First-principles data

Ba2AuCuAl6 in R-3m, rhombohedral | DFT (r2SCAN) | mass density 4.943 g cm⁻³ | mean nearest-neighbor separation 2.756 Å | cell parameter a 6.676 Å | unit-cell parameter c 18.20 Å | average nearest-neighbor distance at the 6-coordinate Au site 2.537 Å
ZrGe in Fm-3m | DFT (r2SCAN) | mass density 6.646 g cm⁻³ | mean nearest-neighbor separation 2.736 Å | cell parameter a 5.471 Å | average nearest-neighbor distance at the 6-coordinate Ge site 2.736 Å
Zr3GeO8 in P-43m, cubic | DFT (r2SCAN) | mass density 6.056 g cm⁻³ | mean nearest-neighbor separation 1.960 Å | cell parameter a 5.066 Å | average nearest-neighbor distance at the 4-coordinate Ge site 1.782 Å
TaAg2Cu3 in P4mm, tetragonal | DFT (r2SCAN) | mass density 11.23 g cm⁻³ | mean nearest-neighbor separation 2.624 Å | cell parameter a 2.802 Å | unit-cell parameter c 11.06 Å | average nearest-neighbor distance at the 12-coordinate Cu site 2.684 Å
Sb2O2S in Pnnm, orthorhombic | DFT (r2SCAN) | mass density 5.869 g cm⁻³ | mean nearest-neighbor separation 2.164 Å | cell parameter a 4.192 Å | b-axis length 11.22 Å | unit-cell parameter c 3.702 Å | average nearest-neighbor distance at the 4-coordinate Sb site 2.325 Å
Ag2ZnGeSeS3 in Cm, monoclinic | DFT (r2SCAN) | mass density 4.946 g cm⁻³ | mean nearest-neighbor separation 2.343 Å | cell parameter a 7.690 Å | b-axis length 7.557 Å | unit-cell parameter c 7.212 Å | lattice parameter β (conventional cell) 122.1 deg
AgTlGeSe4 in I-4, tetragonal | DFT (r2SCAN) | mass density 6.134 g cm⁻³ | mean nearest-neighbor separation 2.466 Å | cell parameter a 5.810 Å | unit-cell parameter c 11.24 Å | average nearest-neighbor distance at the 4-coordinate Tl site 2.702 Å
HgBe3S2Se2 in Pmm2, orthorhombic | DFT (r2SCAN) | mass density 5.102 g cm⁻³ | mean nearest-neighbor separation 2.221 Å | cell parameter a 3.646 Å | b-axis length 3.680 Å | unit-cell parameter c 10.91 Å | average nearest-neighbor distance at the 4-coordinate Be site 2.196 Å
Lu2FeZnO6 in R-3 | DFT (PBEsol) | mass density 8.860 g cm⁻³ | mean nearest-neighbor separation 1.947 Å | cell parameter a 5.411 Å | unit-cell parameter c 12.57 Å | average nearest-neighbor distance at the 9-coordinate Lu site 2.500 Å
Re2SSeTe2 in R3m | rVV10 | mass density 8.874 g cm⁻³ | mean nearest-neighbor separation 2.579 Å | cell parameter a 3.520 Å | unit-cell parameter c 38.64 Å | average nearest-neighbor distance at the 6-coordinate Re site 2.622 Å
In3BP3Sb in P3m1, trigonal | DFT (r2SCAN) | mass density 4.867 g cm⁻³ | mean nearest-neighbor separation 2.443 Å | cell parameter a 4.051 Å | unit-cell parameter c 13.68 Å | average nearest-neighbor distance at the 4-coordinate In site 2.573 Å
Mn3Ru in Pm-3m, cubic | DFT (r2SCAN) (remark: doubtful: a missing or small moment may come from starting with too little spin, or none) | mass density 9.760 g cm⁻³ | mean nearest-neighbor separation 2.520 Å | average nearest-neighbor distance at the 12-coordinate Ru site 2.520 Å
KNaCd2Bi2 in P4mm, tetragonal | DFT (r2SCAN) | mass density 6.122 g cm⁻³ | mean nearest-neighbor separation 3.192 Å | cell parameter a 4.808 Å | unit-cell parameter c 8.269 Å | average nearest-neighbor distance at the 4-coordinate Cd site 3.043 Å
AgSb2 in P-3m1, trigonal | DFT (r2SCAN) | mass density 7.573 g cm⁻³ | mean nearest-neighbor separation 2.933 Å | cell parameter a 4.133 Å | unit-cell parameter c 5.209 Å | average nearest-neighbor distance at the 6-coordinate Ag site 2.933 Å
KAuSe in Cmcm | DFT (r2SCAN) | mass density 5.803 g cm⁻³ | mean nearest-neighbor separation 2.730 Å | cell parameter a 6.514 Å | b-axis length 8.125 Å | unit-cell parameter c 6.813 Å | average nearest-neighbor distance at the 13-coordinate K site 3.662 Å; vs experiment: a = 6.494, b = 8.107, c = 6.672 Å (diffraction, on the paper's own axes)
LiYPtSi in F-43m | DFT (r2SCAN) | mass density 7.948 g cm⁻³ | mean nearest-neighbor separation 2.787 Å | cell parameter a 6.436 Å | average nearest-neighbor distance at the 8-coordinate Pt site 2.787 Å